First-principles data

PET-OMat-S (machine-learned potential) run on Bi2 Cs2 Lu2 S1 (I4/mmm, No. 139) finished: elastic constant C44 = 6.35 GPa, Poisson's ratio (Hill average) = 0.243, longitudinal speed of sound in a polycrystal = 2.585 km/s, transverse speed of sound in a polycrystal = 1.506 km/s, elastic Debye temperature = 147.2 K
DFT (PBEsol) run on Ga1 In1 P2 (P3m1, No. 156), ε_biax = -1.5% in the (0001) plane finished: calculated band gap = 0.74 eV [experimental value: unstrained Ga1 In1 P2 (alloy, F-43m): band gap = 1.9 eV (295 K)]